Computed values

1. GaLi₃Cs₂O₄ (Ibam), N atom occupying an O lattice site (NO), 1 in 16: DFT-HSE06 computed widest gap near the Fermi level 2.481 eV, computed gap between filled and empty levels 2.481 eV, net spin moment of the cell 1 μB, largest spin moment on one atom 0.672 μB
2. Ge4Si3 (Cm): DFT-HSE06 computed widest gap near the Fermi level 1.038 eV, computed gap between filled and empty levels 1.038 eV
3. InCs₂Cl₅ (I4mm), neutral Cs vacancy defect (VCs), 32-atom cell: DFT-PBEsol computed widest gap near the Fermi level 3.559 eV, computed gap between filled and empty levels 0.000 eV
4. Ba3SiO5 (I4/mcm), Re substituting for Si, 1 in 4: B3PW91 computed widest gap near the Fermi level 2.185 eV, computed gap between filled and empty levels 2.185 eV, net spin moment of the cell 1 μB, largest spin moment on one atom 0.708 μB
5. InCuSi₂O₆ (R3), Sb atom occupying a Si lattice site (SbSi) (site 1 of 2), 1 in 8: DFT-HSE06 (remark: doubtful: a missing or small moment may come from starting with too little spin, or none) computed widest gap near the Fermi level 1.099 eV, computed gap between filled and empty levels 0.000 eV
6. monoclinic BaLiPO₄: MS0 computed widest gap near the Fermi level 5.320 eV, computed gap between filled and empty levels 5.320 eV
7. chalcopyrite SnZnP₂ (I4̄2d): DFT-HSE06 computed widest gap near the Fermi level 1.721 eV, computed gap between filled and empty levels 1.721 eV [expt.: band gap = 1.45 eV (298 K)]
8. GaS (R-3m), Ge substituting for Ga, 1 in 14: DD-RSH-CAM computed widest gap near the Fermi level 1.396 eV, computed gap between filled and empty levels 0.855 eV, net spin moment of the cell 1 μB, largest spin moment on one atom 0.170 μB [expt.: GaS (3-layer polytype, R-3m): band gap = 2.55 eV (film, room-temperature photoluminescence)]
9. ferroelectric orthorhombic ZrO₂, Sb atom occupying a Zr lattice site (SbZr), 1 in 16: DFT-HSE06 computed widest gap near the Fermi level 2.411 eV, computed gap between filled and empty levels 1.278 eV, net spin moment of the cell 1 μB, largest spin moment on one atom 0.201 μB [expt.: undoped ZrO2 (phase not stated): band gap = 5.8 eV (indirect)]
10. ZnHgCd₂S₄ (P4̄m2), N atom occupying a S lattice site (NS) (next to 2 Cd and 2 Hg), 1 in 16: DFT-HSE06 computed widest gap near the Fermi level 1.493 eV, computed gap between filled and empty levels 0.000 eV
11. BiMgRb (P4/nmm), Sb atom occupying a Bi lattice site (SbBi), 1 in 8: PBEsol+D3 computed widest gap near the Fermi level 0.431 eV, computed gap between filled and empty levels 0.431 eV
12. SnGe₂SiSe₈ (P2), Cl atom occupying a Se lattice site (ClSe) (next to 1 Si and 1 Sn), 1 in 16: DFT (LDA) (remark: doubtful) computed widest gap near the Fermi level 0.675 eV
13. Pt₄Ti₄Ge₃Si (R3m), Cu atom occupying a Pt lattice site (CuPt) (site 4 of 4), 1 in 12: DFT-HSE06 (remark: doubtful: the cells may be in different spin or electronic states, so their differences needn't come from the stated change) computed widest gap near the Fermi level 1.029 eV, net spin moment of the cell 0.500 μB, largest spin moment on one atom 0.102 μB
14. double perovskite TaAlSr₂O₆, Rb atom occupying a Sr lattice site (RbSr), 1 in 8: DFT (LDA) computed widest gap near the Fermi level 3.600 eV, computed gap between filled and empty levels 0.000 eV
15. Hf₂PbSrO₆ (Imm2): SCAN computed widest gap near the Fermi level 3.895 eV, computed gap between filled and empty levels 3.895 eV
16. AgC₄N₃ (Ima2): HLE16 computed widest gap near the Fermi level 3.926 eV, computed gap between filled and empty levels 3.926 eV
17. Ga8P5As3 (P3m1), neutral P-on-Ga antisite (site 3 of 8), 48-atom cell: DD-PBE0 (remark: doubtful) computed widest gap near the Fermi level 0.573 eV
18. Hf2TiSe6, Sb substituting for Ti in a sheet, 1 in 4: DFT-r2SCAN computed widest gap near the Fermi level 0.714 eV, computed gap between filled and empty levels 0.000 eV
19. Ge-III, substitutional Cr (CrGe) (site 1 of 2), 1 in 48: HISS computed widest gap near the Fermi level 0.449 eV, computed gap between filled and empty levels 0.449 eV, net spin moment of the cell 2 μB, largest spin moment on one atom 3.609 μB
20. Ta2O5 (Cmmm), Sb substituting for Ta, 1 in 8: DFT-r2SCAN computed widest gap near the Fermi level 2.886 eV, computed gap between filled and empty levels 2.886 eV [expt.: undoped Ta2O5 (phase not stated): band gap = 3.9 eV]
21. Al₅N₃O₃ (Pmm2), P atom occupying an O lattice site (PO) (2-fold site), 1 in 12: DD-r2SCANH computed widest gap near the Fermi level 3.975 eV, computed gap between filled and empty levels 3.975 eV, net spin moment of the cell 1 μB, largest spin moment on one atom 0.369 μB
22. ZrVSi2O7 (C2), neutral Zr interstitial, 33-atom cell: DFT-HSE06 (remark: doubtful) computed widest gap near the Fermi level 1.348 eV, computed gap between filled and empty levels 1.348 eV, net spin moment of the cell 7 μB, largest spin moment on one atom 2.662 μB
23. HgCd₃Te₄ (Pmm2), Au atom occupying a Cd lattice site (AuCd) (site 2 of 2), 1 in 12: DFT-r2SCAN computed widest gap near the Fermi level 0.504 eV, computed gap between filled and empty levels 0.000 eV [expt.: Cd0.75Hg0.25Te (alloy, F-43m): optical gap = 1.03 eV (film, electrodeposited, annealed at 300 C, optical absorption)]
24. RhTe₆Br₃ (R3̄c), Se atom occupying a Te lattice site (SeTe), 8.33% Se: HSE06+D3(BJ) computed widest gap near the Fermi level 1.691 eV, computed gap between filled and empty levels 1.691 eV